- tetragonal Ca1 H2 (P42/mnm, #136): PBEsol volume 15 Å³ per atom [measured: Ca1 H2 (Pnma): volume 12.23 Å³/atom (293 K, diffraction)]